First-principles data

| Crystal | Symmetry | System | Functional | Remark | Calculated min. direct gap [eV] | observed |
|---|---|---|---|---|---|---|
| tetragonal LiInO2 | - | -2.4% (001) biaxial strain | HSE06@PBE | - | 4.132 | - |
| O12 Sn1 Zn3 Zr4 | Im-3, cubic | - | HSE06 | - | 4.788 | - |
| Si2CN4 | Aea2 | +2.4% biaxial strain in the (001) plane, other dimensions held | PBE | - | 4.391 | - |
| O3 Sn1 Zn1 | R32, rhombohedral | - | r2SCAN | - | 1.749 | O3 Sn1 Zn1 (R-3): band gap 3.7 eV (powder, optical absorption) |
| B1 ZnO | - | -1% (001) biaxial strain | r2SCAN+D3(BJ)-ATM | - | 3.075 | unstrained ZnO (P63mc): band gap 3.3 eV (298 K) |
| Ba1 O6 Sr1 Ti2 | I4mm, tetragonal | -1% (100) biaxial strain | PBEsol | - | 1.795 | Ba1 O6 Sr1 Ti2 (alloy, Pm-3m): smallest direct gap 3.96 eV (film, optical transmittance) |
| Al1 Ga2 In1 O6 | Cm, monoclinic | - | HSE06@PBE | - | 3.319 | - |
| Cl2 In5 P1 S4 | Amm2, orthorhombic | - | PBE | - | 1.072 | - |
| Ca2 Cl1 N1 | P-3m1, trigonal | - | GLLB-SC | - | 4.757 | - |
| HfTiO4 | Pmmn | - | B3LYP | - | 4.068 | - |
| ordered Al0.25In0.75As | P-43m, cubic | under +4.5% shear between [110] and [001] | LAK | - | 0.745 | - |
| O3 Sc2 | R-3c, rhombohedral | - | HSE06 | - | 6.236 | O3 Sc2 (Ia-3): band gap 6.3 eV |
| B2 RbBr | - | ε_[110] = +0.75%, uniaxial | r2SCANh | - | 5.754 | unstrained RbBr (rocksalt, Fm-3m): band gap 7.4 eV |
| Y2InAl2N5 | R3m | - | B3LYP | - | 2.812 | - |
| Ge4 N8 Si1 Sn1 | Pm, monoclinic | ε = -2.4% along [100], all other strain components zero | PBE+D3(BJ) | - | 2.154 | - |
| CdBiO2Cl | P21/m | - | PBE+D3(BJ) | - | 3.067 | - |
| In3Ga2AlP6 | Cm | - | HSE06@PBE | - | 1.975 | - |
| GeSiO4 | Cmmm | - | GW (G0W0@LDA) | - | 5.475 | - |
| Bi1 Sb1 Te3 | R3m, rhombohedral | - | HSE06 | - | 0.572 | - |
| Al1 Ga3 N6 Sc2 | P2/m, monoclinic | - | HSE06 | - | 2.632 | - |
| Li5AgO2S | P4/mmm | +1.5% uniaxial strain along [100] | PW91 | - | 2.594 | - |
| Pb5 Se6 Sn1 | P2/m, monoclinic | +1.6% (010) biaxial strain | PBE | doubtful: the gap is so narrow that the bands may be crossed or inverted | 0.200 | - |
| O6 Sr2 Ti1 Zr1 | P4/mmm, tetragonal | - | PBE | - | 2.595 | - |
| ordered Cd0.5Hg0.5S | Cm, monoclinic | ε_[100] = -0.5%, uniaxial | HSE06@PBE | - | 1.188 | - |